- tetragonal NbMo₂O₆ [P4₂/mnm], -1.5% biaxial strain in the (100) plane: DFT-PBEsol mean atomic volume 11.0 A^3/atom
- Au2SnBi [P-3m1]: r2SCAN+D3(BJ) electronic density of states near the Fermi level (within about 0.4 eV) 0.393 states/eV per atom
- orthorhombic BiSbO₂Se [Cmmm]: DFT-HSE06 calculated band-gap energy 0.56 eV
- trigonal tellurium disulfide (TeS₂) [P-3m1]: DFT-PBEsol calculated band-gap energy 0.17 eV
- tetragonal ScMnPb [P4/nmm]: SevenNet-l3i5 (machine-learned potential) C44 10.94 GPa, VRH Poisson's ratio 0.393, v_L (polycrystal) 3.146 km s⁻¹, polycrystalline transverse sound velocity 1.323 km s⁻¹, Θ_D (elastic) 163.6 K
- Ag6Si [R-3m]: DFT-r2SCAN mean atomic volume 17.0 A^3/atom
- monoclinic Cu₃AlGa₂Te₆ [Cm], Cm order with 40% unlike pairs: r2SCAN+D3(BJ)-ATM electronic density of states near the Fermi level (within about 0.4 eV) 0.150 states/eV per atom
- wolframite InTaO4 [P2/c], -1% biaxial strain in the (010) plane: CHGNet 0.3.0+D3(BJ) (machine-learned potential) E_strain 1.601 meV atom⁻¹, mean in-plane stress σ_∥ (positive = tensile) -2.215 GPa
- Ir5InAl4 [P4/mmm]: PET-OMAD-S (machine-learned potential) mean atomic volume 14.0 A^3/atom
- Hf2FeIr2CoGa2 [P-4m2]: DFT-PBEsol C13 182.1 GPa, C33 274.7 GPa, C44 102.2 GPa, largest single-site spin moment (m_max) 0.961 μB, VRH Poisson's ratio 0.342, v_L (polycrystal) 4.677 km s⁻¹
- tetragonal Hf₃TaCu₄ [P4/mmm]: DFT-PBEsol ρ 12.73 g/cc, average nearest-neighbor distance 2.725 angstrom, unit-cell parameter a 3.179 angstrom, avg. 1NN shell distance (Cu site) 2.848 angstrom
- tetradymite-type Sb₂SeTe₂, +5.4% shear strain between [1-100] and [0001]: PET-MAD-S 1.6+D3(BJ) (machine-learned potential) E_strain 3.951 meV atom⁻¹, shear stress τ 0.611 GPa
- triclinic C₉H₆FNO₃Se [P-1]: r2SCAN+D3(BJ)-ATM (remark: doubtful) harmonic average of the effective mass of holes over crystal directions 3.455 m_0
- orthorhombic MgLi₄P₂ [Cmmm]: vdW-DF3-opt1 (remark: doubtful: it includes the strain energy of another functional's geometry) formation energy from the elements -0.37 eV per atom
- 1T-manganese ditelluride: vdW-DF-cx bulk modulus K 41 GPa [measured: MnTe2 (Pa-3): bulk modulus 34.6 GPa (high-pressure neutron powder diffraction)]
- triclinic C₁₀H₂₄Cu₂N₄O₈ [P-1], at 0.5 GPa: rVV10 (remark: not the ground state) largest single-site spin moment (m_max) 0.571 μB
- CoNi3Al4 [P4/mmm]: DFT-HSE06 mean atomic volume 11.8 A^3/atom
- tetragonal Ni₅CdP [P4/mmm]: DFT-HSE06 calculated band-gap energy 0.00 eV
- monoclinic Mg₂Cd₂ZnSe₅ [Cm]: DFT-PBEsol harmonic average of the effective mass of holes over crystal directions 0.321 m_0
- tetragonal SnH₈ [I-4m2], at 1 GPa: HSE06+D3 calculated minimum direct energy gap 6.582 eV, harmonic average of the effective mass of holes over crystal directions 1.717 m_0
- tetragonal MoRu₂Ni [P4/mmm]: MACE-MPA-0 (machine-learned potential) mean atomic volume 13.5 A^3/atom
- tetragonal Hg₂SnSiAs₄ [I-42m]: DFT-r2SCAN unit-cell parameter a 5.858 angstrom, c lattice constant 12.27 angstrom, ρ 6.687 g/cc, average nearest-neighbor distance 2.486 angstrom
- SrCu2GeS4 [I-42m]: DFT-PBEsol mean atomic volume 19.9 A^3/atom [measured: SrCu2GeS4 (P32): volume 20.81 Å³/atom (diffraction)]
- Ta2VFe3 [P63/mmc]: DFT-r2SCAN (remark: doubtful) formation energy from the elements -0.11 eV per atom
- orthorhombic TaPtSi [Pnma]: DFT-PBEsol mean atomic volume 14.9 A^3/atom
- tetragonal Y₂CuZn₄Ga₃ [P-4m2], +1% biaxial strain in the (100) plane: DFT-r2SCAN mean atomic volume 17.8 A^3/atom
- monoclinic Zr₄Pt₄SnGeSi₂ [Pm], -2.4% uniaxial strain along [001]: DFT-PBEsol mean atomic volume 19.3 A^3/atom
- monoclinic Na₃BrI₂ [Cc]: DFT-HSE06 calculated band-gap energy 4.76 eV
- tetragonal Y₂Sn [P4/nmm]: rMS-RPBEl mean atomic volume 29.4 A^3/atom
- NiCo2Ga3 [P4/mmm]: SevenNet-0 (machine-learned potential) (remark: doubtful: it relaxed to a cell whose proportions differ from the given one's by over 8%) arithmetic mean of the Voigt and Reuss shear moduli 45.36 GPa, Hill-averaged Young's modulus 125.0 GPa, C11 196.7 GPa, C12 160.1 GPa, C13 154.3 GPa, C33 197.5 GPa
- GaB2P2Sb [P3m1]: PET-OMAD-S (machine-learned potential) arithmetic mean of the Voigt and Reuss shear moduli 66.49 GPa, Hill-averaged Young's modulus 164.9 GPa, C11 192.9 GPa, C12 61.23 GPa, C13 52.57 GPa, C33 235.2 GPa
- monoclinic LiNaBi₂Te₄ [P2/m]: SevenNet-l3i5 (machine-learned potential) mean atomic volume 32.0 A^3/atom